First-principles data

DFT-PBEsol run on LaAlO3 [Imma], on the lattice of YAlO3 finished: softest optical mode frequency at q = 0 (negative if unstable) = -26.20 cm⁻¹, average electronic part of the relative permittivity = 4.826, directionally averaged long-wavelength refractive index = 2.197 [measured: unstrained LaAlO3 (R-3c): refractive index = 2 (at 1240 nm, spectroscopic ellipsometry); unstrained LaAlO3 (phase not stated): electronic permittivity = 4]
vdW-DF run on VRh [Cmmm], +4.5% biaxial strain in the (100) plane finished: softest optical mode frequency at q = 0 (negative if unstable) = 106.3 cm⁻¹
hybrid DFT (HSE06) run on LaInSi [P63/mmc] finished: softest optical mode frequency at q = 0 (negative if unstable) = -83.14 cm⁻¹
DFT-PBEsol run on Al2GaZn2 [No. 10] (remark: doubtful: it relaxed to a cell whose proportions differ from the given one's by over 8%) finished: softest optical mode frequency at q = 0 (negative if unstable) = -34.90 cm⁻¹